formula	space group	system	theory	remark	result	measured
SnCo4Sc5	P4/mmm	-	DFT (LDA)	-	formation energy from the elements -0.47 eV/atom	-
AlFe3Mn4	Immm	-	DFT-r2SCAN	doubtful: it relaxed to a cell whose proportions differ from the given one's by over 8%	net spin moment 2.77 μB/atom	-
rutile VO2	-	uniaxial [110] strain of -3%	DFT-r2SCAN	-	net spin moment 0.33 μB/atom	-
C4Cl3CoO4Pb	R3	-	PET-OMat-S+D3(BJ) (machine-learned potential)	-	lowest zone-center optical phonon frequency (negative if imaginary) 45.41 cm⁻¹	-
Hg2Zn2SSe3	P-421m	-	DFT-PBEsol	-	formation energy from the elements -0.45 eV/atom	-
WRu	P4/nmm	-	PET-OMAD-S (machine-learned potential)	-	volume per atom 14.6 Å3/atom	-
C8H4Cl2N2	C2/c	P = 8 GPa	r2SCAN+D3(BJ)	-	cell parameter a 3.352 Å; b-axis length 17.90 Å; cell parameter along the c axis 9.783 Å; density ρ 2.253 g/cm³; average nearest-neighbor distance 1.244 Å; smallest first-neighbour distance of carbon 1.075 Å	C8H4Cl2N2 (C2/c): a = 3.828, b = 18.905, c = 10.887 Å (120 K, X-ray diffraction, on the paper's own axes)
MoCoGe	P63mc	at 6 GPa	vdW-DF-C09	doubtful: it includes the strain energy of another functional's geometry	enthalpy difference with respect to the Pnma structure 68.93 meV/atom	-
Mn3Ta5	P4/mmm	-	PET-OMat-S (machine-learned potential)	-	volume per atom 15.4 Å3/atom	-
Al5SiTe4	I4/m	-	DFT-HSE06	-	electronic density of states near the Fermi level (within about 0.2 eV) 0.242 states/eV per atom	-
Sr2ZnPBi	Cmc21	P = 4 GPa	DFT-HSE06	-	lowest photon energy hν with α ≥ 10 μm⁻¹ 2.035 eV; R(589 nm) 35.24 %; index of refraction at 589 nm 3.842; absorption index k at 589 nm 0.536; index of refraction at 193 nm 1.392; absorption index k at 193 nm 1.994	-
C10H12Br2CuN4O2	P-1	-	r2SCAN+D3(BJ)-ATM	-	largest local magnetic moment (spin contribution) 0.557 μB	-